Q: What does DFT-PBEsol give for α-cristobalite GeO2 (+0.5% [110] uniaxial strain)?
A: The cell volume per atom is 15 Å3/atom.
Measurements on unstrained GeO2 (P42/mnm) find a volume of 9.20 Å³/atom (diffraction).

Q: What does PBE+D4 give for Mg6AuAg (space group P4/mmm) (P4/mmm-ordered, unlike-pair fraction 67%)?
A: The DOS within ~0.4 eV of E_F is 0.303 states/eV per atom.

Q: What does SCAN give for HfNbCl6 (space group Fm-3m) (remark: doubtful: it includes the strain energy of another functional's geometry)?
A: The E_f is -1.5 eV/atom.

Task: estimate the DFT-PBEsol result for ScBN2 (space group R3m) (using the InBN2 cell parameters).
Answer: theoretical lowest direct bandgap 2.527 eV

Task: estimate the mBJ result for Mg3CdGe2Si2N8 (space group P1).
Answer: electron effective mass m* 0.34 m_0

Task: estimate the GW (G0W0@PBE) result for Al4P3As (space group R3m).
Answer: theoretical VBM–CBM gap 2.1 eV

Q: What does GLLB-SC give for MgCdSnGeO6 (space group R3) (-3% equibiaxial strain in (0001))?
A: The theoretical lowest direct bandgap is 3.767 eV.

Task: estimate the MACE-MPA-0 (machine-learned potential) result for KScSn2O6 (space group Pmm2) (remark: without LO-TO splitting).
Answer: top zone-centre optical mode 696 cm-1